Computed values

## TlNa2PS4 (I-42m)
DFT-HSE06 results
average volume per atom: 25.4 Å³/atom

## U3O8 (P-31m)
DFT-PBEsol results
average volume per atom: 13.3 Å³/atom
experimental value: volume 15.12 Å³/atom (diffraction)

## ZrS2 (R-3m)
PET-OMat-S+D3(BJ) (machine-learned potential) results
average volume per atom: 22.1 Å³/atom

## AlLa4SbSe2 (P2/m)
DFT-r2SCAN results
average volume per atom: 31.5 Å³/atom

## InAl5Co8Mn2 (P2/m)
DFT-r2SCAN results
average volume per atom: 11.9 Å³/atom

## In5HfLu2 (Cmmm)
DFT-PBEsol results
average volume per atom: 22.7 Å³/atom

## WTaTi (P3m1)
SevenNet-0 (machine-learned potential) results
average volume per atom: 17.0 Å³/atom

## GaIn6AsP2Sb4 (Cm)
PET-MAD-S 1.6+D3(BJ) (machine-learned potential) results
average volume per atom: 29.7 Å³/atom

## Ca3Mg2Ag (P4/mmm)
r2SCAN+D3(BJ) results
average volume per atom: 28.3 Å³/atom

## MnRuNiGa (F-43m)
DFT-r2SCAN results
average volume per atom: 12.8 Å³/atom

## ZrTiS2Se2 (C2/m)
r2SCAN+D3(BJ) results
average volume per atom: 22.1 Å³/atom

## AlMnCrMo (F-43m)
SevenNet-0 (machine-learned potential) results
average volume per atom: 13.3 Å³/atom

## SrCuSn2 (Cmcm)
DFT-PBEsol results
average volume per atom: 24.7 Å³/atom
experimental value: volume 25.24 Å³/atom (diffraction)

## IrRh2CoAl4 (R-3m)
DFT-PBEsol results
average volume per atom: 12.8 Å³/atom

## Al3PtTiTa (P63mc)
EAM (force field) results
remark: doubtful: it relaxed to a cell whose proportions differ from the given one's by over 8%
average volume per atom: 16.7 Å³/atom

## NiMg2Si (P63/mmc)
PET-OMat-S (machine-learned potential) results
average volume per atom: 15.9 Å³/atom

## Cd4KRbCs2Sb2As2 (P1)
DFT-HSE06 results
average volume per atom: 33.5 Å³/atom

## Mg2HgZn2Se5 (R3m)
PET-OMat-S (machine-learned potential) results
average volume per atom: 26.3 Å³/atom

## ZnNiCoZr (F-43m)
DFT-r2SCAN results
average volume per atom: 13.6 Å³/atom

## Mn4WV3 (Pmmm)
PET-OMat-S (machine-learned potential) results
average volume per atom: 12.3 Å³/atom

## ZnBe3O4 (I-42m)
MACE-MPA-0 (machine-learned potential) results
average volume per atom: 8.2 Å³/atom

## NiIrScY (F-43m)
MACE-MPA-0 (machine-learned potential) results
average volume per atom: 18.3 Å³/atom

## GaPtZrLi (F-43m)
DFT-PBEsol results
average volume per atom: 15.4 Å³/atom

## Y2Ba2Te3SeH2 (Fmmm)
PET-OMAD-S (machine-learned potential) results
average volume per atom: 29.0 Å³/atom

## Bi2SrS6 (P-31m)
DFT-r2SCAN results
average volume per atom: 28.2 Å³/atom

## CrSb3Se4S4 (C2/m)
r2SCAN+rVV10 results
average volume per atom: 23.9 Å³/atom

## Ge2Bi2Se5 (Cm)
PET-MAD-S 1.6 (machine-learned potential) results
average volume per atom: 28.1 Å³/atom

## InAuAgBSe4 (I-4)
DFT-PBEsol results
average volume per atom: 22.7 Å³/atom

## MoNb5Ti2 (I4/mmm)
DFT-r2SCAN results
average volume per atom: 17.4 Å³/atom

## ordered Al1.5Ga0.5Se3 (Cm)
PET-MAD-S 1.6 (machine-learned potential) results
average volume per atom: 27.9 Å³/atom

## Ra2PbTeO6 (Fm-3m)
PET-MAD-S 1.6 (machine-learned potential) results
average volume per atom: 17.0 Å³/atom

## PdPt2Ca4 (R-3m)
r2SCAN+SOC results
average volume per atom: 23.8 Å³/atom